* SrPtWO$_6$ (space group P312, no. 149): DFT (PBEsol) (remark: without LO-TO splitting) highest-frequency Γ mode without LO–TO splitting 746 cm⁻¹
* LiSr$_2$AgO$_4$ (space group P4/mmm, no. 123), [001] axis strained uniaxially by +1.5%: r2SCAN meta-GGA min. optical phonon freq. at Γ (imag. as negative) 96.04 cm⁻¹
* aluminum monoxycarbide (space group I$\bar{4}$2d, no. 122): evGW0@r²SCAN calculated min. direct gap 3.711 eV
* PdAuSn (space group I4mm, no. 107): DFT (PBEsol) average volume per atom 17.8 Å³ per atom
* CaSn2 (space group P-3m1): HSE06 hybrid DFT calculated E$_g$ 0.00 eV
* Fr$_2$Na$_2$TeSe (space group Imma, no. 74): TASK CBM effective mass 0.28 mₑ
* Pd3Sn (space group I4/mmm): DFT (PBEsol) electronic DOS in a window of about ±0.2 eV centered on the Fermi energy 0.342 states/eV per atom, average band velocity magnitude at E$_F$ 7.980 10⁵ m/s, orientationally averaged unscreened plasma frequency 6.250 eV, intraband plasma frequency ω$_p$ (E ∥ ab) 5.498 eV, ħω_p,c 7.533 eV, orientation-averaged ρλ product 10.75 10⁻¹⁶ Ω m²
* ZrTiSi (space group I4/mmm), -1.2% biaxial strain in the (001) plane: DFT (PBEsol) average volume per atom 16.8 Å³ per atom
* BaCu2As2 (space group P4/nmm), on the lattice of BaCu2Sb2: HISS calculated E$_g$ 0.00 eV
* MgSc$_2$ZrO (space group P4/mmm, no. 123): MS2 average volume per atom 17.9 Å³ per atom
* TiAu$_5$ (space group Cmmm, no. 65): SevenNet-l3i5 (machine-learned potential) (remark: doubtful: it relaxed to a cell whose proportions differ from the given one's by over 8%) E$_{form}$ -0.21 eV per atom
* InBr3 (space group C2/m): HSE06+D3 density ρ 4.508 g/cm³, avg. NN distance r$_{NN}$ 2.688 angstrom, lattice parameter along the a axis 6.791 angstrom, unit cell dimension b 11.75 angstrom, lattice constant c 6.902 angstrom, conventional unit cell angle β 108.5 degrees [observed: density 4.74 g/cm³ (monoclinic), a = 6.646, b = 11.641, c = 6.633 Å (diffraction, on the paper's own axes)]